Tl2CdSnSe4 (space group I-42m), on the r2SCAN+rVV10 structure | LC-ωPBE | computed min. direct gap 5.06 eV; vs experiment: band gap = 1.39 eV (optical)
Tl6SI4 (space group P4/mnc), on the r2SCAN+rVV10 structure | evGW0 | computed min. direct gap 2.71 eV; vs experiment: band gap = 2.04 eV (direct)
chalcopyrite AgGaS2 (space group I-42d), on the r2SCAN structure | B3LYP | computed min. direct gap 2.51 eV; vs experiment: band gap = 2.69 eV (chalcopyrite, 300 K, direct)
orthorhombic stannous selenide (space group Pnma, No. 62), r2SCAN+rVV10 optimized structure | HISS | computed min. direct gap 1.49 eV; vs experiment: smallest direct gap = 1.3 eV (bulk)